Calculated properties

orthorhombic KBi(IO3)4 (No. 30)
functional: HSE06 hybrid DFT
calculated Eg^dir: 4.14 eV
calculated band gap in the presence of spin-orbit coupling: 3.65 eV

monoclinic BeHI (No. 14)
functional: r2SCAN+rVV10
calculated Eg^dir: 4.58 eV

trigonal Li3YSb2 (No. 164)
functional: r2SCAN meta-GGA
calculated Eg^dir: 1.16 eV

monoclinic BaTi2O5 (No. 12)
functional: HSE06 hybrid DFT
calculated Eg^dir: 3.93 eV

trigonal BaMgMo2O8 (No. 164)
functional: HSE06 hybrid DFT
calculated Eg^dir: 5.77 eV

YHfTaO6 (C2/c)
functional: HSE06 hybrid DFT
calculated Eg^dir: 4.75 eV
calculated band gap in the presence of spin-orbit coupling: 4.75 eV
D_calc: 8.46 g/cm^3
signed distance to the hull of all other phases (positive above): 41 meV per atom

In2(BF4)F (Pnnm)
functional: HSE06 hybrid DFT
calculated Eg^dir: 4.07 eV

Tl3NbSe4 (I-43m)
functional: HSE06 hybrid DFT
calculated Eg^dir: 2.61 eV

Rb2AgSbCl6 (Fm-3m)
functional: HSE06 hybrid DFT
calculated Eg^dir: 3.25 eV

monoclinic Cd2P3I (No. 15)
functional: HSE06 hybrid DFT
calculated Eg^dir: 2.32 eV
measured: Cd2P3I (Cc): band gap = 1.83 eV

triclinic Si2TeO7 (No. 2)
functional: HSE06 hybrid DFT
calculated Eg^dir: 5.24 eV

rhombohedral TlBaBr3 (No. 148)
functional: HSE06 hybrid DFT
calculated Eg^dir: 4.35 eV

SrHCl (P4/nmm)
functional: HSE06 hybrid DFT
calculated Eg^dir: 5.05 eV

KBePO4 (Pna21)
functional: HSE06 hybrid DFT
calculated Eg^dir: 7.32 eV

monoclinic RbBi5Te8 (No. 12)
functional: HSE06 hybrid DFT
calculated Eg^dir: 1.40 eV

CdGeO3 (P-31c)
functional: HSE06 hybrid DFT
calculated Eg^dir: 3.25 eV
D_calc: 6.81 g/cm^3
signed distance to the hull of all other phases (positive above): 40 meV per atom
measured: CdGeO3 (diopside type, C2/c): density = 5.7 g/cm³ (direct density measurement)